{"compound": "CuAgLa2(110) surface", "space_group": "No. 123", "system": "7.9 Å thick film", "method": "WC", "mean density of states in a window of roughly ±0.2 eV centred on EF [states/eV per atom]": 1.214}
{"compound": "Ba5Sb4(001) surface", "space_group": "No. 64", "system": "18.0 Å thick film", "method": "SCAN+rVV10", "E_vac − E_VBM [eV]": 2.61}
{"compound": "Ga2Hf6N", "space_group": "No. 225", "method": "rMS-RPBEl", "mean density of states in a window of roughly ±0.4 eV centred on EF [states/eV per atom]": 0.739}
{"compound": "Zn4Au3RhLa2", "space_group": "No. 115", "system": "neutral La-on-Au antisite (4-fold site), 30-site supercell", "method": "HSE06", "mean density of states in a window of roughly ±0.4 eV centred on EF [states/eV per atom]": 0.500}
{"compound": "Ti2Al5", "space_group": "P-1", "method": "HSEsol", "mean density of states in a window of roughly ±0.4 eV centred on EF [states/eV per atom]": 0.415}
{"compound": "Pd2BaP4", "space_group": "No. 139", "method": "rVV10", "E_f [eV per atom]": -0.64}
{"compound": "SnSi4C3Ge2", "space_group": "No. 44", "method": "r2SCAN+rVV10", "E_f [eV per atom]": 0.23}
{"compound": "zinc-blende HgS", "system": "Te-on-Hg substitution, 1 of 16 replaced", "method": "HSE06", "remark": "doubtful", "calculated width of the largest electronic gap close to EF [eV]": 0.439, "measured": "HgS (F-43m): optical gap = 0.54 eV (film, absorption edge from transmission and reflection)"}
{"compound": "InTeS2(10-10) surface", "space_group": "No. 166", "system": "5.4 Å thick film", "method": "LDA", "electron work function [eV]": 5.21}
{"compound": "InIrNb(10-10) surface", "space_group": "No. 189", "system": "6.7 Å thick film", "method": "HSE06", "mean density of states in a window of roughly ±0.2 eV centred on EF [states/eV per atom]": 0.571}
{"compound": "BiRuSc2", "space_group": "No. 123", "method": "LDA", "remark": "doubtful", "mean density of states in a window of roughly ±0.2 eV centred on EF [states/eV per atom]": 0.302, "average electron speed at the Fermi level [10⁵ m/s]": 6.325}
{"compound": "ZrPbF6(110) surface", "space_group": "No. 67", "system": "6.2 Å thick film", "method": "vdW-DF-C09", "E_vac − E_VBM [eV]": 8.11}
{"compound": "Al3GaP2Sb2(010) surface", "space_group": "No. 8", "system": "10.3 Å thick film", "method": "TM", "electron affinity (EA) [eV]": 4.38}
{"compound": "AgBaSbSe3(010) surface", "space_group": "No. 11", "system": "8.5 Å thick film", "method": "PBEsol", "mean distance to the closest neighbouring atom [Å]": 2.684, "height difference between the highest and lowest nuclei in the film [Å]": 7.236, "shortest interatomic distance d_min [Å]": 2.534}
{"compound": "OsLi3O4(010) surface", "space_group": "No. 12", "system": "5.8 Å thick film", "method": "SevenNet-l3i5 (machine-learned potential)", "remark": "not the ground state", "surface formation energy [J m⁻²]": 1.06}
{"compound": "Ir2CeGe2(100) surface", "space_group": "No. 129", "system": "8.4 Å thick film", "method": "r2SCAN", "remark": "doubtful", "electron work function [eV]": 4.27}